Computed values

Within MACE-MPA-0 (machine-learned potential), Ti2P2O9 (P21/c) (+1.6% uniaxial strain along [010]) is found to have a V/N of 16.4 Å³ per atom. Experiment gives unstrained Ti2P2O9 (P-1) a volume of 14.88 Å³/atom (diffraction).